1. Mg3BN3 (space group P4/mmm), +1.5% biaxial strain in the (100) plane: evGW@r2SCAN calculated smallest direct gap 2.292 eV
2. BaSr3O4 (space group Pm-3m): evGW@r2SCAN calculated smallest direct gap 4.777 eV
3. Zn<sub>2</sub>SSe (space group Cm, no. 8): HSE06@PBE calculated smallest direct gap 2.717 eV
4. α-niobium dioxide (space group I4<sub>1</sub>/a, no. 88): r²SCAN calculated smallest direct gap 0.795 eV
5. Cs<sub>2</sub>BaSrTe<sub>2</sub>F<sub>2</sub> (space group P4mm, no. 99), 4.5 GPa: SCAN0 calculated smallest direct gap 2.599 eV
6. In<sub>5</sub>Ga<sub>3</sub>P<sub>4</sub>As<sub>4</sub> (space group Cm, no. 8): B3LYP calculated smallest direct gap 1.324 eV
7. Li<sub>2</sub>TaBiO<sub>6</sub> (space group R3, no. 146), +4.5% [0001]/[11-20] shear strain: revTPSS calculated smallest direct gap 1.950 eV
8. Al<sub>2</sub>GeTe (space group I-42d, no. 122), 4 GPa: HSE06 calculated smallest direct gap 1.534 eV
9. Ba<sub>3</sub>SrZn<sub>3</sub>Cl<sub>14</sub> (space group P31m, no. 157): HSE06 calculated smallest direct gap 5.495 eV
10. In<sub>3</sub>GaP<sub>2</sub>As<sub>2</sub> (space group Cmm2, no. 35): GGA-PBEsol calculated smallest direct gap 0.191 eV
11. HfAl<sub>2</sub>F<sub>8</sub> (space group C2/m, no. 12): HSE06 calculated smallest direct gap 4.025 eV, hole mass (harmonic mean over directions) 2.015 m_e
12. Sb<sub>2</sub>SSe<sub>2</sub> (space group P-3m1, no. 164): HSE06 calculated smallest direct gap 0.328 eV [experiment: Sb2SSe2 (alloy, Pnma): band gap = 1.25 eV (nanostructure, optical absorption)]
13. nitrogen dioxide (space group P-1, no. 2), 1.5 GPa: r2SCAN+D3(BJ) calculated smallest direct gap 2.659 eV
14. C3H9ClSn (space group P21/m), at 1 GPa: PBEsol+D3(BJ) calculated smallest direct gap 4.780 eV
15. SrLa<sub>2</sub>SnO<sub>6</sub> (space group R3, no. 146), ε<sub>biax</sub> = +1% in the (0001) plane: HSE06 calculated smallest direct gap 5.325 eV, energy relative to the unstrained cell 2.230 meV/atom, mean in-plane stress, positive in tension 2.403 GPa
16. rutile germanium oxide (space group P4<sub>2</sub>/mnm, no. 136), under uniaxial strain of +0.5% in the [100] direction: PBE0@PBE calculated smallest direct gap 4.167 eV [experiment: unstrained GeO2 (rutile, P42/mnm): band gap = 4.68 eV]
17. BaSrPCl (space group R3m): HSE06 calculated smallest direct gap 2.135 eV
18. 33R-silicon carbide, ε<sub>biax</sub> = +2.4% in the (10-10) plane: HSE06 calculated smallest direct gap 4.075 eV [experiment: unstrained SiC (cubic, F-43m): smallest direct gap = 6.0 eV (300 K)]
19. LaAu<sub>2</sub>GaO<sub>4</sub> (space group C2/m, no. 12), fixed LaAu<sub>2</sub>AlO<sub>4</sub> cell: r²SCAN calculated smallest direct gap 1.557 eV
20. Pb3Mg2Se2Te3 (space group R3m): GGA-PBEsol calculated smallest direct gap 0.702 eV
21. C<sub>14</sub>H<sub>14</sub>F<sub>2</sub>N<sub>2</sub>OZn (space group P-1, no. 2): DD-RSH-CAM calculated smallest direct gap 4.394 eV
22. W<sub>4</sub>S<sub>6</sub>TeSe (space group Pm, no. 6): HSE06+D3(BJ) calculated smallest direct gap 1.577 eV
23. Ga<sub>3</sub>AlPAs<sub>3</sub> (space group Pmm2, no. 25), under uniaxial strain of +1.5% in the [100] direction: r2SCANh calculated smallest direct gap 1.954 eV
24. Ba<sub>3</sub>AsClBr<sub>2</sub> (space group P4/mmm, no. 123): HSE06 calculated smallest direct gap 1.588 eV, hole mass (harmonic mean over directions) 0.371 m_e
25. SrYAuS<sub>3</sub> (space group Cmcm, no. 63): evGW0@r2SCAN calculated smallest direct gap 2.759 eV
26. Ti<sub>4</sub>S<sub>6</sub>TeSe (space group P1, no. 1): rev-vdW-DF2 (remark: doubtful: the gap is so narrow that the bands may be crossed or inverted) calculated smallest direct gap 0.040 eV
27. Ba<sub>2</sub>Cu<sub>2</sub>ZnO<sub>2</sub>S<sub>2</sub> (space group I4/mmm, no. 139): r²SCAN calculated smallest direct gap 1.079 eV
28. BaSr<sub>3</sub>O<sub>3</sub> (space group Imm2, no. 44), (001) plane strained biaxially by +1%, remaining dimensions unchanged: GLLB-SC calculated smallest direct gap 1.189 eV
29. Ge<sub>4</sub>SSe<sub>2</sub>Te (space group Pm, no. 6), +4.5% [010]/[100] shear strain: LDA calculated smallest direct gap 0.600 eV
30. SiNH6F (space group R3m), at 2 GPa: B3PW91 calculated smallest direct gap 7.006 eV, median energy of the optical transitions 12.50 eV
31. InVO4 (space group Cmcm), at 5 GPa: mBEEF calculated smallest direct gap 3.550 eV
32. GaAl<sub>3</sub>As<sub>4</sub> (space group R3m, no. 160), (0001) plane strained biaxially by -3%, remaining dimensions unchanged: mBJ calculated smallest direct gap 2.404 eV [experiment: unstrained Ga0.25Al0.75As (alloy, F-43m): smallest direct gap = 2.42 eV (300 K, Schottky barrier photoresponse)]